Simulation summary

Crystal, Symmetry, System, Method, Remark, Result, measured
Fe3Pt4Ni5, Amm2, +4.5% biaxial strain in the (010) plane, DFT-PBEsol, -, atomic volume 13.1 Å^3/atom, -
RuCo3Si8, "R-3m, #166", under 2 GPa, DFT (r2SCAN), -, average DOS within approximately ±0.4 eV of the Fermi level 0.316 states/eV per atom, -
Ti2SiGe, "Pmmm, #47", "ε_[100] = +1.6%, uniaxial", MACE-MPA-0 (machine-learned potential), -, "strain energy 1.174 meV/atom; σ (uniaxial, tension positive) 1.568 GPa", -
GeSSe, "P21/m, #11", -, PBE+D3(BJ), -, atomic volume 20.8 Å^3/atom, -
anti-K2NiF4-type Sr4Sb2O, -, -, MACE-MPA-0+D3(BJ) (machine-learned potential), without LO-TO splitting, maximum zone-center phonon frequency (no LO-TO splitting) 282 1/cm, -
Tl2CdGeTe4, "I-42m, #121", -, DFT-PBEsol, -, E_form -0.22 eV per atom, -
WTiS4, "Imma, #74", -, r2SCAN+SOC, "doubtful: the average over energy may be far from the value at the Fermi level itself, and can even change the other way", average DOS within approximately ±0.4 eV of the Fermi level 0.477 states/eV per atom, -
WO3, P4/nmm, -, DFT-PBE, -, atomic volume 14.1 Å^3/atom, volume 13.83 Å³/atom (diffraction)
CuAl3, Pm-3m, -, EAM (force field), -, atomic volume 15.6 Å^3/atom, -
Nb5C2N3, "R-3m, #166", "(10-10) biaxial strain, ε = -0.5%", DFT-PBE, doubtful, average DOS within approximately ±0.2 eV of the Fermi level 0.413 states/eV per atom, -
GdFe2CoGe2, P6/mmm, -, PBE+U, -, max. atomic spin moment ms 7.040 μB, -
ScCrGe2, "Cmcm, #63", -, DFT-PBEsol, -, average DOS within approximately ±0.2 eV of the Fermi level 0.784 states/eV per atom; DOS spin polarization near EF -6.82 %; max. atomic spin moment ms 1.533 μB, -
Ti2Mo2CN, "Cmmm, #65", -, DFT-PBE, doubtful: it includes the strain energy of another functional's geometry, E_form -0.67 eV per atom, -
MoAg, Cmmm, +2% uniaxial strain along [001], DFT-PBEsol, -, atomic volume 15.8 Å^3/atom, -
PbVO3, "P4mm, #99", "(001) biaxial strain, ε = +0.75%", DFT-PBEsol, -, "max. atomic spin moment ms 0.888 μB; strain energy 0.786 meV/atom; average in-plane normal stress (+ tensile, − compressive) 1.158 GPa", -
c-hafnia, -, -, revPBE, without LO-TO splitting, maximum zone-center phonon frequency (no LO-TO splitting) 555 1/cm, "HfO2 (monoclinic, P21/c): highest zone-centre phonon 774 cm⁻¹ (highest Raman-active mode, Raman spectroscopy)"
chromium thiophosphate, "C2/m, #12", "(001) biaxial strain, ε = -2.25%", DFT (LDA), -, total magnetic moment per atom 0.50 μB per atom, -
PbZnSe2, "P3m1, #156", -, DFT (LDA), -, calculated smallest direct gap 1.231 eV, -
ZrS, P4/nmm, -1% biaxial strain in the (100) plane, DFT (r2SCAN), -, lattice parameter c 5.500 Å; crystal density 5.743 g/cm3; nearest-neighbor distance averaged over all atoms 2.616 Å; minimum distance from Zr to its nearest neighbors 2.616 Å; maximum distance from Zr to its first-shell neighbors 2.836 Å; relative change in the (100) interplanar spacing 1.009 %, "unstrained ZrS (tetragonal, P4/nmm): a = 3.55, c = 6.31 Å"
CsYSn2O6, "I-42m, #121", -, DFT-PBEsol, -, atomic volume 13.5 Å^3/atom, -
Co3Ni2Cu3Al8, "Pmm2, #25", -, SevenNet-0 (machine-learned potential), -, atomic volume 12.4 Å^3/atom, -
Ta3Nb4VN8, "Cm, #8", -, SevenNet-l3i5 (machine-learned potential), without LO-TO splitting, maximum zone-center phonon frequency (no LO-TO splitting) 647 1/cm, -
HfTi3O8, "P2, #3", -, hybrid DFT (HSE06), -, calculated band gap 4.32 eV, -
NbSi, "Cmmm, #65", -, DFT-PBE, -, crystal density 6.319 g/cm3; nearest-neighbor distance averaged over all atoms 2.601 Å; a 3.556 Å; b lattice parameter 4.711 Å; lattice parameter c 3.795 Å; average of the 12 shortest interatomic distances from the Nb site 2.859 Å, -
TiSnSe4, -, 2D sheet, DFT-PBE, -, a 3.649 Å; b lattice parameter 6.622 Å; nearest-neighbor distance averaged over all atoms 2.615 Å; thickness between the outermost atoms 3.156 Å; minimum distance from Ti to its nearest neighbors 2.594 Å; maximum distance from Ti to its first-shell neighbors 2.596 Å, -
Mg2TiSiO6, "R3, #146", -, WC, -, conduction-band effective mass 2.07 m₀, -
CuInSe2, P3m1, "+2% biaxial strain in the (0001) plane, other dimensions held", DFT-PBEsol, -, "strain energy 7.576 meV/atom; average in-plane normal stress (+ tensile, − compressive) 2.514 GPa", -
Nb2CN, "Fd-3m, #227", -, DFT (r2SCAN), -, E_form -0.98 eV per atom, -
C, -, "sheet, +0.8% biaxial strain in its plane", DFT (r2SCAN), -, nearest-neighbor distance averaged over all atoms 1.430 Å; thickness between the outermost atoms 0.000 Å; minimum distance from C to its nearest neighbors 1.430 Å; maximum distance from C to its first-shell neighbors 1.430 Å, -
Pt3Ta2Se8, "Pbam, #55", "(001) biaxial strain, ε = -2%", DFT-PBE, -, calculated band gap 0.65 eV, -
MoSi2-type AlAu2, "I4/mmm, #139", -, PET-OMat-S (machine-learned potential), -, softest optical mode frequency at q = 0 (negative if unstable) 76.60 1/cm, -
AuGaS2, "P-3m1, #164", -, DFT (LDA), -, average DOS within approximately ±0.2 eV of the Fermi level 0.319 states/eV per atom; Fermi velocity averaged over the Fermi surface 3.913 10⁵ m/s, -